crystal, symmetry, case, method, remark, result, experimental value
AlCuS2, R-3m, in the unit cell of ScCuS2, HSE06 hybrid DFT, -, calculated VBM–CBM gap 2.7 eV, "unstrained AlCuS2 (chalcopyrite, I-42d): band gap = 3.5 eV (298 K)"
CuPTe3, Cmc2_1, -, optB86b-vdW, doubtful: it includes the strain energy of another functional's geometry, formation energy per atom 0.1 eV per atom, -
FeNiSi, P6_3/mmc, -, rev-vdW-DF2, -, formation energy per atom -0.4 eV per atom, -
YTaN2O, P3_221, -, MACE-MPA-0 (machine-learned potential), -, energy per atom referenced to the P21/c structure 88.96 meV/atom, -
Sn2N2BrI, Pmm2, -, rev-vdW-DF2, -, volume per atom 23 Å3/atom, -
NbHfB2, Amm2, -, vdW-DF-cx, -, density of states N(E) averaged over approximately E_F ± 0.2 eV 0.351 states/eV per atom; average v_F 5.112 10⁵ m/s, -
WZ InP, -, +0.75% shear deformation between [0001] and [1-100], HSE06 hybrid DFT, -, average electron effective mass 0.09 m₀, "InP (P63mc): electron mass = 0.078 m_e (nanostructure, along c, magneto-photoluminescence up to 29 T)"
Ti2NbCu12, I4/m, at 10 GPa, DFT (PBEsol), -, density of states N(E) averaged over approximately E_F ± 0.4 eV 0.542 states/eV per atom, -